DFT results

HSE06 run on α-MoTe2, +4.5% shear deformation between [1-100] and [0001] finished: computed minimum direct band gap = 1.393 eV; vs experiment: MoTe2 (P63/mmc): smallest direct gap 1.06 eV (roughly, as the A exciton's energy, at an unstated temperature, by spectroscopic ellipsometry, on exfoliated multilayer flakes)
r2SCAN run on PdNi3GeSi3 (R3), uniaxial [11-20] strain of +2%, laterally clamped finished: mean nearest-neighbour (NN) spacing = 2.390 Å, shortest Pd–neighbor distance in the first coordination shell = 2.491 Å, longest Pd–neighbour distance in the first coordination sphere = 2.924 Å
PBEsol run on NaRhCl6 (R-3) finished: E_f = -0.7 eV per atom
optB88-vdW run on Sr2NiTaO6 (Fm-3m), ferromagnetic finished: atomic volume = 12 Å³ per atom
PET-OMAD-S (machine-learned potential) run on Ta3Nb2Al6 (Cmmm) finished: E_f = -0.2 eV per atom
AM05 run on PdSbSe (P213) finished: electronic density of states near the Fermi level (within about 0.4 eV) = 0.418 states/eV per atom
HSEsol run on RuCo2PtRh2Al6 (Pmm2) finished: computed energy band gap = 0.0 eV
WC run on PtCuPTe2 (Cmc21) finished: computed energy band gap = 0.0 eV